optB88-vdW run on TiSn3S5Se3 (Pm) finished: energy of formation = -0.6 eV/atom
PBE+D3(BJ) run on SbB7P8 (P-6m2) finished: energy of formation = 0.3 eV/atom
DFT (PBE) run on MgLiSn intermetallic (F-43m) finished: energy of formation = -0.1 eV/atom
r²SCAN+rVV10 run on SiC (P6_3/mmc) (remark: doubtful: it includes the strain energy of another functional's geometry) finished: energy of formation = 0.5 eV/atom; vs measured: SiC (phase not stated): formation enthalpy -15 kcal/mol (298 K)
MACE-MPA-0 (machine-learned potential) run on Pd3Fe intermetallic (Pmmn) finished: energy of formation = -0.1 eV/atom; vs measured: Pd3Fe (Pm-3m): formation enthalpy -63.99 kJ/mol (high-temperature direct synthesis calorimetry)
PET-MAD-S 1.6 (machine-learned potential) run on Ga3PSb2 (I-4m2) finished: energy of formation = -0.3 eV/atom
DFT (PBE) run on ordered AlAs0.5Sb0.5 (R3m) finished: energy of formation = -0.3 eV/atom
DFT (PBEsol) run on ordered Sn0.2Ge0.4Si0.4 (Cm) finished: energy of formation = 0.1 eV/atom
PW91 run on Zn6SSe5 (C2/m) finished: energy of formation = -0.5 eV/atom
DFT (PBE) run on Mg4SnN4 (magnesium tin nitride) (P-43m) finished: energy of formation = -0.1 eV/atom
r2SCAN meta-GGA run on CrMnAs2 (chromium manganese arsenide) (Pnnm) (remark: doubtful: it includes the strain energy of another functional's geometry) finished: energy of formation = -0.4 eV/atom
DFT (PBEsol) run on Hf2Ir3Pt3B2 (hafnium iridium platinum boride) (P4mm) (remark: doubtful: it includes the strain energy of another functional's geometry) finished: energy of formation = -0.6 eV/atom